## KLiTlBi (space group R3m)
DFT-r2SCAN results
K0: 17 GPa

## trigonal W2Ru (space group P-3m1)
DFT-PBEsol results
volume per atom: 15.1 Å³ per atom

## SnGeS4 (space group P-42c), on the lattice of SnGeSe4
DFT-r2SCAN results
calculated lowest direct band-gap energy E_dir: 1.543 eV

## hexagonal BaCo2Ge (space group P63/mmc), at 1.5 GPa
DFT-PBEsol results
remark: doubtful
DOS within ~0.2 eV of EF: 1.328 states/eV per atom

## Bi2GeO5 (space group Cmc21), +1% biaxial strain in the (100) plane
DFT-PBEsol results
volume per atom: 14.6 Å³ per atom
experimental value: unstrained Bi2GeO5 (Cmc21): volume 14.46 Å³/atom (diffraction)

## orthorhombic Pt2Ni3CoAl6 (space group Amm2)
MS-B86bl results
remark: doubtful: it includes the strain energy of another functional's geometry
ΔEf: -0.79 eV atom⁻¹

## AgNi6Au (space group P4/mmm)
PET-OMat-S (machine-learned potential) results
ΔEf: 0.15 eV atom⁻¹

## cubic LaCoZn3 (space group Pm-3m), at 15 GPa
PET-OMat-S (machine-learned potential) results
volume per atom: 17.2 Å³ per atom

## orthorhombic NbPt2 (space group Immm)
SOGGA results
ΔEf: -0.74 eV atom⁻¹

## YTiAu6 (space group Pmm2)
DFT (LDA) results
DOS within ~0.2 eV of EF: 0.529 states/eV per atom

## SnTe2 (space group R-3m), at 2 GPa
vdW-DF2 results
DOS within ~0.2 eV of EF: 0.780 states/eV per atom

## Mn2NiGe (space group P4/mmm)
PBEsol+SOC results
calculated band gap Eg: 0.00 eV